Calculated properties

PBEsol run on PbHg5S2Te4 (P3m1) finished: energy of formation = -0.11 eV per atom
PBEsol run on HfTiAl6 (P-6m2) (remark: without LO-TO splitting) finished: top optical phonon = 352 cm⁻¹
r²SCAN run on InLiS₂ (Pmn2₁) (remark: without LO-TO splitting) finished: top optical phonon = 413 cm⁻¹ [experiment: InLiS2 (Pna21): highest zone-centre phonon = 400.4 cm⁻¹ (single crystal, polarized infrared reflectivity fit)]
HSE06 run on WScBaNaO₆ (F4̄3m) finished: energy of formation = -2.80 eV per atom
TM run on InSc₂Te₂S₂ (C2/m) (remark: doubtful: it includes the strain energy of another functional's geometry) finished: energy of formation = -1.21 eV per atom
HSE06 run on Al₄CuMg (C2/m), constrained to the MgAgAl₄ lattice finished: lowest optical phonon at the zone centre (negative if imaginary) = 33.70 cm⁻¹
HSE06 run on CdAu₃Y₄ (P4/mmm) finished: lowest optical phonon at the zone centre (negative if imaginary) = 40.46 cm⁻¹
r²SCAN run on InCu₂ (C2/c), (010) in-plane biaxial strain of +2.4% finished: longest distance from In to its first shell of neighbours = 2.961 Å, strain normal to the (010) plane = -2.533 %
r2SCAN-L run on Au2HgGeS2Te2 (Fmm2) finished: volume = 27.7 Å³ per atom
PET-OMat-S (machine-learned potential) run on Ga₂Li₂Se₃Te (C2) finished: energy of formation = -0.84 eV per atom
HSE06 run on V8NiPd (Cmmm) finished: energy of formation = -0.06 eV per atom
PBEsol run on AlGaNP (P222₁) finished: lowest optical phonon at the zone centre (negative if imaginary) = 117.8 cm⁻¹
PBEsol run on KTl2NbSe4 (I-42m) finished: mean electron mass = 0.91 electron masses
PET-MAD-S 1.6 (machine-learned potential) run on GeS₂ (Pnnm) finished: lowest optical phonon at the zone centre (negative if imaginary) = -121.2 cm⁻¹
r²SCAN run on Al₂GaInP₄ (P4̄m2) finished: elastic constant C33 = 128.4 GPa, elastic constant C44 = 60.67 GPa, Poisson's ratio (Hill average) = 0.262, Vickers hardness (empirical estimate) = 7.220 GPa, longitudinal speed of sound in a polycrystal = 6.529 km/s, transverse speed of sound in a polycrystal = 3.707 km/s
r2SCAN+D3(BJ) run on solid hydrogen peroxide (HO) (P4₁2₁2), external pressure of 2 GPa finished: volume = 6.9 Å³ per atom [experiment: HO (P41212) at ambient pressure: volume = 8.24 Å³/atom (diffraction)]
r²SCAN run on CoVGe (P6₃/mmc), (0001) in-plane biaxial strain of -2.4% finished: calculated band gap = 0.00 eV
vdW-DF run on MoNaCl₆ (R3̄) finished: volume = 25.8 Å³ per atom
WC run on GaPd₂Mn (Fm3̄m) finished: calculated band gap = 0.00 eV
r²SCAN run on Hg₃SSe₂ (P3m1) finished: volume = 28.4 Å³ per atom
rev-vdW-DF2 run on RuTa₃ (P4/mmm) finished: volume = 16.8 Å³ per atom
PET-MAD-S 1.6 (machine-learned potential) run on NaK₃Rb₂F₆ (C2) finished: energy of formation = -2.86 eV per atom
PET-MAD-S 1.6+D3(BJ) (machine-learned potential) run on GaInSTe (P3̄m1), (0001) in-plane biaxial strain of -1.5% finished: energy relative to the unstrained cell = 3.169 meV/atom, mean in-plane stress, positive in tension = -1.242 GPa
PET-MAD-S 1.6 (machine-learned potential) run on Zn₂Cd₄Se₂Te₃S (P1) finished: bulk modulus = 47 GPa